Simulation summary

Crystal & Symmetry & System & Functional & Remark & Result & experimental value \\
\hline
MoTiS3Te & P3m1, no. 156 & Bi on the Mo site (Bi_Mo) (next to 6 S), 1 in 6 & r²SCAN+D3(BJ) & - & a-axis lattice constant 3.417 Å; length of lattice vector c 24.93 Å; mean dopant–neighbour distance over the 6 closest atoms 2.752 Å; relative change in volume per atom 4.196 % & - \\
Al3PdRh2 & P4/mmm, no. 123 & Ni on the Pd site (Ni_Pd), 1 in 4 & r2SCAN meta-GGA & - & a-axis lattice constant 2.954 Å; length of lattice vector c 9.189 Å; mean dopant–neighbour distance over the 14 closest atoms 2.754 Å; relative change in volume per atom -1.488 % & - \\
SnCuPdCo & P3m1, no. 156 & Ni on the Co site (Ni_Co), 1 in 9 & r2SCAN meta-GGA & - & a-axis lattice constant 3.906 Å; length of lattice vector c 4.887 Å; mean dopant–neighbour distance over the 8 closest atoms 2.498 Å; relative change in volume per atom -0.013 % & - \\
Ir3HfB4 & P-3, no. 147 & - & r2SCAN meta-GGA & - & a-axis lattice constant 7.581 Å; length of lattice vector c 3.507 Å & - \\
tetragonal MoBaO4 & - & Li on the Mo site (Li_Mo), 1 in 8 & r2SCAN meta-GGA & - & a-axis lattice constant 5.616 Å; length of lattice vector c 12.85 Å; mean dopant–neighbour distance over the 4 closest atoms 1.916 Å; relative change in volume per atom 0.766 % & - \\
ordered ZnSe0.5Te0.5 & P3m1, no. 156 & - & r2SCAN meta-GGA & - & a-axis lattice constant 4.163 Å; length of lattice vector c 6.837 Å & - \\
Al21Si2P10As9 & P3, no. 143 & far pair & r2SCAN meta-GGA & - & a-axis lattice constant 10.45 Å; length of lattice vector c 9.692 Å; shortest Si···Si pair distance d_min 6.843 Å & - \\
PtNiO3 & R-3, no. 148 & Cl on the O site (Cl_O), 1 in 24 & r2SCAN meta-GGA & not the ground state & a-axis lattice constant 5.185 Å; length of lattice vector c 13.87 Å; mean dopant–neighbour distance over the 4 closest atoms 2.290 Å; relative change in volume per atom 2.927 % & - \\
Zn2SiO4-V & - & - & HSE06 hybrid DFT & - & a-axis lattice constant 5.741 Å; length of lattice vector b 11.51 Å; length of lattice vector c 8.422 Å & a = 5.74, b = 11.507, c = 8.396 Å (diffraction, on the paper's own axes) \\
ordered Si0.5Ge0.1Sn0.4 & I-4m2, no. 119 & - & r2SCAN meta-GGA & - & a-axis lattice constant 4.191 Å; length of lattice vector c 29.62 Å & - \\
PdZrAs & P6_3/mmc, no. 194 & Zn on the Pd site (Zn_Pd), 1 in 12 & r2SCAN meta-GGA & - & a-axis lattice constant 4.200 Å; length of lattice vector c 13.99 Å; mean dopant–neighbour distance over the 3 closest atoms 2.437 Å; relative change in volume per atom -0.722 % & - \\
CuSr & P6_3/mmc, no. 194 & Zn on the Cu site (Zn_Cu) (site 2 of 2), 1 in 16 & r2SCAN meta-GGA & - & a-axis lattice constant 4.286 Å; length of lattice vector c 15.79 Å; mean dopant–neighbour distance over the 3 closest atoms 2.491 Å; relative change in volume per atom 0.639 % & - \\
RuCo6 & R-3m & Fe substituting for Co (site 3 of 3), 4.17% Fe & DFT (PBEsol) & - & a-axis lattice constant 2.508 Å; length of lattice vector c 42.27 Å; mean dopant–neighbour distance over the 12 closest atoms 2.490 Å; relative change in volume per atom 0.259 % & - \\
AlPt2 & Pnma, no. 62 & - & r2SCAN meta-GGA & - & a-axis lattice constant 5.416 Å; length of lattice vector b 4.077 Å; length of lattice vector c 7.930 Å & - \\
Al2GaInN4 & P-42c, no. 112 & O on the N site (O_N), 1 in 16 & r2SCAN meta-GGA & - & a-axis lattice constant 4.585 Å; length of lattice vector c 9.051 Å; mean dopant–neighbour distance over the 4 closest atoms 2.037 Å; relative change in volume per atom 0.893 % & - \\
Ir7Ti & Fm-3m, no. 225 & - & r2SCAN meta-GGA & - & a-axis lattice constant 7.694 Å & - \\
Nb4Hf3C2N5 & Cm, no. 8 & - & r2SCAN meta-GGA & - & a-axis lattice constant 13.94 Å; length of lattice vector b 3.158 Å; length of lattice vector c 7.851 Å & - \\
Cs3ClBr2 & P-3m1, no. 164 & - & HSE06 hybrid DFT & - & a-axis lattice constant 5.121 Å; length of lattice vector c 12.57 Å; crystallographic density D_x 3.456 g cm⁻³; mean distance to the closest neighbouring atom 3.606 Å; separation of the closest pair of atoms 3.553 Å & - \\
ordered InCl0.25I0.75 & Cmmm, no. 65 & Pd on the In site (Pd_In) (next to 1 Cl and 5 I), 1 in 16 & HSE06 hybrid DFT & doubtful: the cells may differ in a second way, such as a distortion that only some of them made, so their differences needn't come from the stated change & a-axis lattice constant 9.467 Å; length of lattice vector b 14.12 Å; length of lattice vector c 4.880 Å; mean dopant–neighbour distance over the 6 closest atoms 3.209 Å; relative change in volume per atom -0.732 % & - \\
NbAlSr2O6 & Fm-3m, no. 225 & Lu on the Sr site (Lu_Sr), 1 in 8 & DFT (PBEsol) & - & a-axis lattice constant 7.747 Å; mean dopant–neighbour distance over the 12 closest atoms 2.689 Å; relative change in volume per atom -0.686 % & - \\
Ba2OsHO6 & Cm & Rb substituting for Ba, 1 in 10 & r2SCAN meta-GGA & not the ground state & a-axis lattice constant 8.003 Å; length of lattice vector b 9.054 Å; length of lattice vector c 5.498 Å; mean dopant–neighbour distance over the 10 closest atoms 2.966 Å; relative change in volume per atom 0.725 % & - \\
La3CrAlS7 & P63 & Cl substituting for S (site 1 of 3), 1 in 14 & r2SCAN meta-GGA & - & a-axis lattice constant 10.38 Å; length of lattice vector c 5.930 Å; mean dopant–nearest-neighbour distance 2.247 Å; relative change in volume per atom 0.472 % & - \\
Pd2InAl & P4/mmm & - & r2SCAN meta-GGA & - & a-axis lattice constant 3.068 Å; length of lattice vector c 6.730 Å; crystallographic density D_x 9.297 g cm⁻³; mean distance to the closest neighbouring atom 2.683 Å; separation of the closest pair of atoms 2.616 Å & - \\
Zn2HgMg2Te5 & Imm2, no. 44 & - & HSE06 hybrid DFT & - & a-axis lattice constant 7.800 Å; length of lattice vector b 22.41 Å; length of lattice vector c 4.488 Å & - \\